DFT results

| Formula | Symmetry | Case | experiment | Functional | Remark | Result |
|---|---|---|---|---|---|---|
| Cs3CoF5 | I4/mcm | (101) surface | - | r2SCAN | may be polar | E_surf 0.35 J m-2 |
| Mg2TaN3 | Cmc21, No. 36 | - | - | r2SCAN | - | K0 130 GPa |
| Fe3Al2B2 | Cmmm | - | - | r2SCAN with spin-orbit coupling in second variation | - | μ_orb of the most magnetic atom (r2SCAN) 0.028 Bohr magnetons |
| antiperovskite Ca3BiN | - | - | - | r2SCAN | - | magnetization M 0.00 μ_B/atom |
| LaCrTeO6 | P-31c, No. 163 | - | - | HSE06 | - | maximum local moment m_max 2.45 Bohr magnetons; saturation magnetization 0.00 T; energy by which FM order is favored over the best competing order -4 meV per magnetic atom |
| CuTiF6 | P-1, No. 2 | - | - | r2SCAN+U+rVV10 | - | formation energy from the elements -2.95 eV/atom |
| CuCrTeO6 | P42nm, No. 102 | - | - | r2SCAN | - | formation energy from the elements -1.34 eV/atom |
| TiTa4 | R-3m, No. 166 | - | - | r2SCAN | - | mass density 14.36 g/cm^3; formation energy with respect to competing phases 53 meV per atom; cohesive energy 7.26 eV/atom; DOS at the Fermi level 1.44 per eV per atom |
| Zn3Te2Se | Cc, No. 9 | (101) surface | - | r2SCAN+rVV10 | - | E_surf 0.46 J m-2 |
| Y5V2O12 | P-1, No. 2 | (1-10) surface | - | r2SCAN+U | - | E_surf 1.25 J m-2 |
| YInS3 | Pnma | (021) surface | - | r2SCAN | - | E_surf 0.65 J m-2 |
| SnSi2O6 | C2/c, No. 15 | - | - | r2SCAN | - | shear modulus G 66 GPa; E-modulus 165 GPa |
| CeO | Fm-3m | - | - | r2SCAN | the magnetic order is undecided | maximum local moment m_max 0.72 Bohr magnetons; saturation magnetization 0.00 T; spin polarization ratio at the Fermi energy (absolute value) 0.00 % |
| ordered AuGa0.5Al0.5S2 | I-4, No. 82 | (121) surface | - | r2SCAN | perhaps lowered by a distortion | E_surf 0.22 J m-2 |
| Y2CuSe | Cmcm, No. 63 | - | - | r2SCAN+rVV10 | - | magnetization M 0.00 μ_B/atom |
| cubic GeTe | Fm-3m, No. 225 | - | GeTe (R3m): bulk modulus = 49.9 GPa | the RPA on the bulk modulus (on r2SCAN's orbitals) | - | B0 (RPA) 55.6 GPa |
| Bi24V2O41 | P222, No. 16 | - | - | HSE06 | - | calculated energy band gap 2.93 eV |
| PbGa4O7 | Pmn21, No. 31 | - | - | r2SCAN | - | mass density 5.71 g/cm^3; formation energy with respect to competing phases 45 meV per atom; cohesive energy 4.74 eV/atom |
| CaPbSe2 | P4/mmm, No. 123 | - | - | HSE06 | - | HSE06 bulk modulus 51 GPa; shear modulus calculated with the HSE06 hybrid functional 30 GPa; HSE06 Young's modulus 76 GPa |
| C6H14N4 | C2/c, No. 15 | (100) surface | - | r2SCAN+rVV10 | - | valence band maximum below the vacuum level 3.99 eV |
| Hg3Se2F2 | I213, No. 199 | (211) surface | - | r2SCAN+rVV10 | may be polar | E_surf 0.52 J m-2 |
| Ga2IrO6 | Pnnm, No. 58 | - | - | r2SCAN | - | volume 10.7 Å^3/atom |
| Ho(TeO3)Cl | Pnma, No. 62 | (010) surface | - | r2SCAN+rVV10 | - | E_surf 0.64 J m-2 |
| CrO(PO4) | Pnma | - | - | r2SCAN+U+rVV10 | - | calculated energy band gap 1.65 eV |
| HfIrSn | P-62m, No. 189 | - | - | r2SCAN | - | volume 18.9 Å^3/atom |
| SmMnO3 | Pnma, No. 62 | - | bulk modulus = 149 GPa (orthorhombic perovskite, 300 K, synchrotron powder XRD in diamond anvil cell) | r2SCAN | - | K0 163 GPa |
| Hg2SnSiP4 | I-4 | - | - | r2SCAN | - | mass density 6.00 g/cm^3; formation energy with respect to competing phases 16 meV per atom; cohesive energy 2.86 eV/atom |
| Hf4Co2In4Sn | P2/m | - | - | r2SCAN | - | shear modulus G 62 GPa; E-modulus 155 GPa |
| Hg3Al2Se6 | R3, No. 146 | - | - | r2SCAN | - | calculated energy band gap 1.00 eV |
| Li4InF7 | F-43m | - | - | HSE06 | - | calculated smallest direct band-gap energy Eg,dir 8.11 eV; calculated Eg^SOC 8.10 eV |
| ZnGaAlS4 | I-4, No. 82 | - | - | AFQMC on cohesion (with the RPA's size correction) | - | auxiliary-field QMC cohesive energy E_coh 3.942 eV/atom; fraction of the cohesive energy due to electron correlation 36 % |
| Cu3Be | P4/mmm, No. 123 | - | - | r2SCAN | - | calculated energy band gap 0.00 eV |